Calculated properties

When Bi5Hf4SbSn2 (Fmm2, orthorhombic) is calculated with HSE03, the near-Fermi-level density of states (DOS, window half-width ≈ 0.4 eV) is 0.355 states/eV per atom and the enthalpy of mixing ΔH_mix from the P-4m2 end members Hf2SnSb3 and Hf2SnBi3 is 11.81 meV atom⁻¹.
We ran r²SCAN+D3(BJ) on BrHTeZr (R3m, rhombohedral) and found that its atomic volume is 21.1 Å^3/atom.
When ClCuO2Sr2 (R-3m, rhombohedral) is calculated with PET-OMAD-S (machine-learned potential) (remark: without LO-TO splitting), the maximum zone-center phonon frequency (no LO-TO splitting) is 646 cm⁻¹.
We ran r2SCAN on NaPRb2 (P63/mmc, hexagonal) and found that its atomic volume is 33.9 Å^3/atom.
We ran PBEsol on Al2InP2Sb (Cm, monoclinic) (+1.2% uniaxial strain along [100]) and found that its min. optical phonon freq. at Γ (imag. as negative) is 65.08 cm⁻¹, its direction-averaged lattice contribution to the thermal conductivity at room temperature is 18.39 W/(m K) and its direction-averaged lattice contribution to the thermal conductivity at room temperature with every element isotopically pure is 18.50 W/(m K).
When ordered Zn0.5Hg0.5TiO3 (R3, rhombohedral) is calculated with r2SCAN, the low-frequency dielectric constant is 28.3.
When PNO2F6 (Cmmm) (at 2 GPa) is calculated with SevenNet-0+D3(BJ) (machine-learned potential), the min. optical phonon freq. at Γ (imag. as negative) is 17.96 cm⁻¹.
We ran r2SCAN on AlB3Sb2As2 (Cm) and found that its min. optical phonon freq. at Γ (imag. as negative) is 53.15 cm⁻¹.
We ran rVV10 on BiInSb2Se6 (Cm, monoclinic) and found that its E_f is -0.34 eV atom⁻¹.
When CSc2 (R-3m, rhombohedral) is calculated with PBEsol, the lattice constant a is 3.298 Å, the unit cell dimension c is 16.49 Å, the mass per unit volume is 3.269 g/cc, the ⟨d_NN⟩ is 2.263 Å and the shortest interatomic distance involving Sc is 2.263 Å. When it is measured, a = 3.337, c = 16.346 Å (295 K, powder X-ray diffraction).
We ran mBEEF on Br6PdSr (R-3m, rhombohedral) and found that its reciprocal of the direction-averaged inverse hole effective mass is 2.482 mₑ.
When EuAgSeF (P4/nmm) (+3% uniaxial strain along [110]) is calculated with r2SCAN, the near-Fermi-level density of states (DOS, window half-width ≈ 0.2 eV) is 2.374 states/eV per atom, the spin polarisation near the Fermi level is 99.33 %, the largest atomic spin magnetic moment is 6.809 μB, the strain energy is 3.581 meV atom⁻¹ and the σ (uniaxial, tension positive) is 1.866 GPa.
When Ir2RhV (P4/mmm, tetragonal) (+2% biaxial strain in the (110) plane) is calculated with optB88-vdW, the atomic volume is 14.4 Å^3/atom.
We ran PBEsol on AsCdCs (C2/m, monoclinic) and found that its calculated band gap is 0.66 eV.
When TaNbW6 (Cmmm) is calculated with PBEsol, the bulk modulus K is 291 GPa.
We ran PBEsol on NbO10P2Sb (P4mm, tetragonal) and found that its E_f is -2.14 eV atom⁻¹.
When AgF2Na (P21/m, monoclinic) is calculated with r2SCAN, the Voigt–Reuss–Hill shear modulus is 18.12 GPa, the aggregate Young's modulus Y (VRH) is 49.75 GPa, the Poisson's ratio (Voigt–Reuss–Hill average) is 0.372, the polycrystalline longitudinal sound velocity is 4.116 km s⁻¹, the isotropic aggregate V_S is 1.856 km s⁻¹ and the Debye characteristic temperature from elastic data is 262.9 K.
We ran PBEsol on La4O2STe3 (Cm, monoclinic) and found that its E_f is -2.35 eV atom⁻¹.
We ran r2SCAN on BaCuYSe3 (P21/m) and found that its E_f is -1.83 eV atom⁻¹.
When CsRbTe (P4/nmm, tetragonal) (+3% biaxial strain in the (001) plane, other dimensions held) is calculated with HSE06, the calculated band gap is 2.48 eV.
When CaHgI2 (R-3m, rhombohedral) (+4.5% biaxial strain in the (11-20) plane, other dimensions held) is calculated with r2SCAN, the calculated band gap is 3.80 eV.
We ran LAK on LaIr2B2N (I4/mmm) and found that its E_f is -1.06 eV atom⁻¹.
We ran PBEsol on GeSi3V3W (Pm, monoclinic) and found that its min. optical phonon freq. at Γ (imag. as negative) is 112.4 cm⁻¹, its electron-phonon interaction constant lambda is 0.400 and its electron mean free path (EMFP) at room temperature is 5.005 nm.
We ran PBEsol on AlHg2LiSe4 (I-4, tetragonal) and found that its min. optical phonon freq. at Γ (imag. as negative) is 28.49 cm⁻¹.